* SrBaSSe [R3m]: PBEsol on HSE06 bands+SOC isotropic average of the electron mobility at T = 300 K 42.30 cm²/(V s), μn (⊥ c, T = 300 K) 42.37 cm²/(V s), 300 K electron mobility along the crystallographic c-axis 42.15 cm²/(V s)
* c-boron monophosphide, -3.6% (111) biaxial strain: PBEsol on HSE06 bands+SOC isotropic average of the electron mobility at T = 300 K 590.0 cm²/(V s), μn (∥ strain plane, avg., 300 K) 429.9 cm²/(V s), μn (300 K, normal to strain plane) 910.1 cm²/(V s), hole mobility μh at 300 K (averaged over directions) 1780 cm²/(V s), 300 K average hole mobility in the plane of the applied strain 2268 cm²/(V s), 300 K hole mobility in the direction normal to the strained plane 804.0 cm²/(V s) [expt.: BP (F-43m): hole mobility = 500 cm²/(V s) (1e+18 carriers per cm³, 295 K); unstrained BP (zincblende, F-43m): electron mobility = 120 cm²/(V s) (300 K, drift mobility)]
* ordered Ga0.5Al0.5N [R-3m], P = 16 GPa: PBEsol on HSE06 bands+SOC isotropic average of the electron mobility at T = 300 K 637.0 cm²/(V s), μn (⊥ c, T = 300 K) 601.3 cm²/(V s), 300 K electron mobility along the crystallographic c-axis 708.2 cm²/(V s), hole mobility μh at 300 K (averaged over directions) 49.31 cm²/(V s), μh,ab (300 K) 50.65 cm²/(V s), μh along c at 300 K 46.64 cm²/(V s) [expt.: Ga0.5Al0.5N (alloy, P63mc): electron mobility = 74 cm²/(V s) (film, 4.4e+18 carriers per cm³, n-type, Si-In co-doped), electron mobility = 33.6 cm²/(V s) (film, doped, 1.4e+18 carriers per cm³, 295 K, Hall mobility, van der Pauw Hall effect); Ga0.5Al0.5N (alloy, wurtzite, P63mc): hole mobility = 2.7 cm²/(V s) (film, 2.2e+17 carriers per cm³, p-type, Mg-doped, on AlN/sapphire template)]
* AuAlS2 [R-3m]: PBEsol on HSE06 bands+SOC isotropic average of the electron mobility at T = 300 K 543.5 cm²/(V s), μn (⊥ c, T = 300 K) 585.9 cm²/(V s), 300 K electron mobility along the crystallographic c-axis 458.8 cm²/(V s), hole mobility μh at 300 K (averaged over directions) 50.68 cm²/(V s), μh,ab (300 K) 49.90 cm²/(V s), μh along c at 300 K 52.24 cm²/(V s)
* Zn2OS [I-42d]: PBEsol on HSE06 bands+SOC isotropic average of the electron mobility at T = 300 K 405.2 cm²/(V s), μn (⊥ c, T = 300 K) 402.4 cm²/(V s), 300 K electron mobility along the crystallographic c-axis 411.0 cm²/(V s), μn (∥ strain plane, avg., 300 K) 406.7 cm²/(V s), μn (300 K, normal to strain plane) 402.4 cm²/(V s), hole mobility μh at 300 K (averaged over directions) 17.17 cm²/(V s)
* ZrS2 [R-3m], at 1.5 GPa: PBEsol on HSE06 bands+SOC isotropic average of the electron mobility at T = 300 K 71.73 cm²/(V s), μn (⊥ c, T = 300 K) 79.37 cm²/(V s), 300 K electron mobility along the crystallographic c-axis 56.44 cm²/(V s), hole mobility μh at 300 K (averaged over directions) 31.22 cm²/(V s), μh,ab (300 K) 13.70 cm²/(V s), μh along c at 300 K 66.26 cm²/(V s) [expt.: ZrS2 (C6 (CdI2 type), P-3m1): electron mobility = 4.3 cm²/(V s) (single crystal, 1.1e+18 carriers per cm³, in the basal plane, 298 K, Hall mobility, n-type)]
* GeSi2 [P3m1], -2.4% uniaxial strain along [0001]: PBEsol on HSE06 bands+SOC (remark: doubtful) isotropic average of the electron mobility at T = 300 K 602.4 cm²/(V s), electron mobility parallel to the applied stress at 300 K 368.0 cm²/(V s), electron mobility μe at 300 K averaged over directions normal to the stress axis 719.5 cm²/(V s), hole mobility μh at 300 K (averaged over directions) 3031 cm²/(V s), 300 K mobility of holes averaged over directions perpendicular to the stress 1258 cm²/(V s)
* Hf2TiGeC4 [P3m1]: PBEsol on HSE06 bands+SOC isotropic average of the electron mobility at T = 300 K 267.8 cm²/(V s), μn (⊥ c, T = 300 K) 229.0 cm²/(V s), 300 K electron mobility along the crystallographic c-axis 345.4 cm²/(V s)
* CsYS2 [R-3m]: PBEsol on HSE06 bands+SOC isotropic average of the electron mobility at T = 300 K 40.05 cm²/(V s), μn (⊥ c, T = 300 K) 43.01 cm²/(V s), 300 K electron mobility along the crystallographic c-axis 34.13 cm²/(V s)
* AlB2P2As [I-4m2]: PBEsol on HSE06 bands+SOC isotropic average of the electron mobility at T = 300 K 541.7 cm²/(V s), μn (⊥ c, T = 300 K) 476.5 cm²/(V s), 300 K electron mobility along the crystallographic c-axis 672.2 cm²/(V s), μn (∥ strain plane, avg., 300 K) 476.5 cm²/(V s), μn (300 K, normal to strain plane) 672.2 cm²/(V s)
* ordered Mg0.75Zn0.25O [P3m1], +1% uniaxial deformation along [0001]: PBEsol on HSE06 bands+SOC isotropic average of the electron mobility at T = 300 K 192.6 cm²/(V s), electron mobility parallel to the applied stress at 300 K 158.5 cm²/(V s), electron mobility μe at 300 K averaged over directions normal to the stress axis 209.6 cm²/(V s)
* InB3N4 [Cm], +0.5% biaxial strain in the (001) plane: PBEsol on HSE06 bands+SOC isotropic average of the electron mobility at T = 300 K 115.8 cm²/(V s), μn (∥ strain plane, avg., 300 K) 89.28 cm²/(V s), μn (300 K, normal to strain plane) 169.0 cm²/(V s), hole mobility μh at 300 K (averaged over directions) 13.52 cm²/(V s), 300 K average hole mobility in the plane of the applied strain 18.65 cm²/(V s), 300 K hole mobility in the direction normal to the strained plane 3.260 cm²/(V s)
* bct elemental silicon [I4/mmm], -0.75% uniaxial deformation along [001]: PBEsol on HSE06 bands+SOC (remark: doubtful) isotropic average of the electron mobility at T = 300 K 1360 cm²/(V s), electron mobility parallel to the applied stress at 300 K 868.0 cm²/(V s), electron mobility μe at 300 K averaged over directions normal to the stress axis 1606 cm²/(V s), hole mobility μh at 300 K (averaged over directions) 755.1 cm²/(V s), 300 K mobility of holes in the loading direction 466.5 cm²/(V s), 300 K mobility of holes averaged over directions perpendicular to the stress 899.4 cm²/(V s) [expt.: Si (phase not stated): hole mobility = 500 cm²/(V s) (p-type, doping below 1e15 cm-3, approximate); unstrained Si (diamond cubic, Fd-3m): electron mobility = 1450 cm²/(V s) (approximate)]
* Be2SnGeP4 [I-4]: PBEsol on HSE06 bands+SOC isotropic average of the electron mobility at T = 300 K 314.1 cm²/(V s), μn (⊥ c, T = 300 K) 413.0 cm²/(V s), 300 K electron mobility along the crystallographic c-axis 116.4 cm²/(V s), hole mobility μh at 300 K (averaged over directions) 441.0 cm²/(V s), μh,ab (300 K) 457.0 cm²/(V s), μh along c at 300 K 408.8 cm²/(V s)
* SrCa2Sb2 [P-3m1]: PBEsol on HSE06 bands+SOC isotropic average of the electron mobility at T = 300 K 43.33 cm²/(V s), μn (⊥ c, T = 300 K) 50.12 cm²/(V s), 300 K electron mobility along the crystallographic c-axis 29.76 cm²/(V s), hole mobility μh at 300 K (averaged over directions) 39.75 cm²/(V s), μh,ab (300 K) 22.18 cm²/(V s), μh along c at 300 K 74.89 cm²/(V s)
* ordered Mg0.5Zn0.5Te [P-4m2], +1.5% (100) biaxial strain: PBEsol on HSE06 bands+SOC isotropic average of the electron mobility at T = 300 K 574.9 cm²/(V s), μn (∥ strain plane, avg., 300 K) 583.5 cm²/(V s), μn (300 K, normal to strain plane) 557.6 cm²/(V s), hole mobility μh at 300 K (averaged over directions) 81.74 cm²/(V s), 300 K average hole mobility in the plane of the applied strain 50.84 cm²/(V s), 300 K hole mobility in the direction normal to the strained plane 143.6 cm²/(V s)
* GaB2NAs2 [P3m1]: PBEsol on HSE06 bands+SOC isotropic average of the electron mobility at T = 300 K 1539 cm²/(V s), μn (⊥ c, T = 300 K) 1271 cm²/(V s), 300 K electron mobility along the crystallographic c-axis 2074 cm²/(V s), hole mobility μh at 300 K (averaged over directions) 429.7 cm²/(V s), μh,ab (300 K) 605.4 cm²/(V s), μh along c at 300 K 78.31 cm²/(V s)
* ScSeH [P-6m2]: PBEsol on HSE06 bands+SOC isotropic average of the electron mobility at T = 300 K 96.17 cm²/(V s), μn (⊥ c, T = 300 K) 118.4 cm²/(V s), 300 K electron mobility along the crystallographic c-axis 51.77 cm²/(V s), hole mobility μh at 300 K (averaged over directions) 1108 cm²/(V s), μh,ab (300 K) 1489 cm²/(V s), μh along c at 300 K 345.7 cm²/(V s)
* In2AlN3 [P3m1], -1% uniaxial deformation along [0001]: PBEsol on HSE06 bands+SOC isotropic average of the electron mobility at T = 300 K 1753 cm²/(V s), electron mobility parallel to the applied stress at 300 K 1833 cm²/(V s), electron mobility μe at 300 K averaged over directions normal to the stress axis 1713 cm²/(V s), hole mobility μh at 300 K (averaged over directions) 59.82 cm²/(V s), 300 K mobility of holes in the loading direction 17.19 cm²/(V s), 300 K mobility of holes averaged over directions perpendicular to the stress 81.13 cm²/(V s)
* MgZn2O3 [I4/mmm], +0.75% biaxial strain in the (001) plane: PBEsol on HSE06 bands+SOC isotropic average of the electron mobility at T = 300 K 302.0 cm²/(V s), μn (∥ strain plane, avg., 300 K) 300.8 cm²/(V s), μn (300 K, normal to strain plane) 304.3 cm²/(V s)
* 1T-stannic sulfide, +1.2% shear, axes [0001] and [11-20]: PBEsol on HSE06 bands+SOC isotropic average of the electron mobility at T = 300 K 54.23 cm²/(V s) [expt.: unstrained SnS2 (P-3m1): electron mobility = 50 cm²/(V s) (single crystal)]
* rocksaline MgMoN2, -3% (10-10) biaxial strain: PBEsol on HSE06 bands+SOC isotropic average of the electron mobility at T = 300 K 222.0 cm²/(V s), μn (∥ strain plane, avg., 300 K) 182.1 cm²/(V s), μn (300 K, normal to strain plane) 301.8 cm²/(V s), hole mobility μh at 300 K (averaged over directions) 855.2 cm²/(V s), 300 K average hole mobility in the plane of the applied strain 660.3 cm²/(V s), 300 K hole mobility in the direction normal to the strained plane 1245 cm²/(V s)
* InGaN2 [P3m1], -2% uniaxial strain along [0001]: PBEsol on HSE06 bands+SOC isotropic average of the electron mobility at T = 300 K 1698 cm²/(V s), electron mobility parallel to the applied stress at 300 K 1726 cm²/(V s), electron mobility μe at 300 K averaged over directions normal to the stress axis 1684 cm²/(V s), hole mobility μh at 300 K (averaged over directions) 47.44 cm²/(V s), 300 K mobility of holes in the loading direction 33.23 cm²/(V s), 300 K mobility of holes averaged over directions perpendicular to the stress 54.55 cm²/(V s)
* ordered Mg0.5Cd0.5O [Pmmn]: PBEsol on HSE06 bands+SOC isotropic average of the electron mobility at T = 300 K 174.1 cm²/(V s)
* Al3AsSb2 [P3m1], P = 1 GPa: PBEsol on HSE06 bands+SOC isotropic average of the electron mobility at T = 300 K 2548 cm²/(V s), μn (⊥ c, T = 300 K) 2815 cm²/(V s), 300 K electron mobility along the crystallographic c-axis 2013 cm²/(V s), hole mobility μh at 300 K (averaged over directions) 790.6 cm²/(V s), μh,ab (300 K) 1092 cm²/(V s), μh along c at 300 K 187.4 cm²/(V s)
* tellurium disulfide [C2], +2.4% (100) biaxial strain: PBEsol on HSE06 bands+SOC isotropic average of the electron mobility at T = 300 K 119.9 cm²/(V s), μn (∥ strain plane, avg., 300 K) 132.9 cm²/(V s), μn (300 K, normal to strain plane) 93.86 cm²/(V s), hole mobility μh at 300 K (averaged over directions) 59.39 cm²/(V s), 300 K average hole mobility in the plane of the applied strain 74.55 cm²/(V s), 300 K hole mobility in the direction normal to the strained plane 29.07 cm²/(V s)
* B4P3Sb [Amm2], -0.75% uniaxial deformation along [100]: PBEsol on HSE06 bands+SOC (remark: doubtful) isotropic average of the electron mobility at T = 300 K 775.2 cm²/(V s), electron mobility parallel to the applied stress at 300 K 567.2 cm²/(V s), electron mobility μe at 300 K averaged over directions normal to the stress axis 879.2 cm²/(V s), hole mobility μh at 300 K (averaged over directions) 2123 cm²/(V s), 300 K mobility of holes in the loading direction 3926 cm²/(V s), 300 K mobility of holes averaged over directions perpendicular to the stress 1222 cm²/(V s)
* GaBNP [Pmc21]: PBEsol on HSE06 bands+SOC isotropic average of the electron mobility at T = 300 K 362.7 cm²/(V s), electron mobility parallel to the applied stress at 300 K 259.3 cm²/(V s), electron mobility μe at 300 K averaged over directions normal to the stress axis 414.3 cm²/(V s), hole mobility μh at 300 K (averaged over directions) 188.6 cm²/(V s), 300 K mobility of holes in the loading direction 434.8 cm²/(V s), 300 K mobility of holes averaged over directions perpendicular to the stress 65.54 cm²/(V s)
* 2H-carborundum, +2.4% shear, axes [11-20] and [1-100]: PBEsol on HSE06 bands+SOC isotropic average of the electron mobility at T = 300 K 1698 cm²/(V s), hole mobility μh at 300 K (averaged over directions) 336.1 cm²/(V s) [expt.: unstrained SiC (6-layer polytype, P63mc): hole mobility = 90 cm²/(V s) (300 K, handbook's upper value for pure samples); unstrained SiC (α, 6H, P63mc): electron mobility = 400 cm²/(V s) (298 K)]
* SrCaS2 [P4/mmm]: PBEsol on HSE06 bands+SOC isotropic average of the electron mobility at T = 300 K 52.81 cm²/(V s), μn (⊥ c, T = 300 K) 52.85 cm²/(V s), 300 K electron mobility along the crystallographic c-axis 52.72 cm²/(V s), μn (∥ strain plane, avg., 300 K) 52.85 cm²/(V s), μn (300 K, normal to strain plane) 52.72 cm²/(V s)
* Na2Be2PAs [P-6m2]: PBEsol on HSE06 bands+SOC isotropic average of the electron mobility at T = 300 K 52.49 cm²/(V s), μn (⊥ c, T = 300 K) 55.30 cm²/(V s), 300 K electron mobility along the crystallographic c-axis 46.86 cm²/(V s), hole mobility μh at 300 K (averaged over directions) 60.81 cm²/(V s), μh,ab (300 K) 91.13 cm²/(V s), μh along c at 300 K 0.163 cm²/(V s)
* cadmoselite (cadmium(II) selenide): PBEsol on HSE06 bands+SOC isotropic average of the electron mobility at T = 300 K 706.3 cm²/(V s), μn (⊥ c, T = 300 K) 697.9 cm²/(V s), 300 K electron mobility along the crystallographic c-axis 723.0 cm²/(V s), electron mobility parallel to the applied stress at 300 K 697.9 cm²/(V s), electron mobility μe at 300 K averaged over directions normal to the stress axis 710.4 cm²/(V s), hole mobility μh at 300 K (averaged over directions) 38.24 cm²/(V s) [expt.: electron mobility = 650 cm²/(V s) (hexagonal (α)), electron mobility = 620 cm²/(V s) (300 K, impurity concentration 1e14 cm-3), hole mobility = 50 cm²/(V s) (300 K)]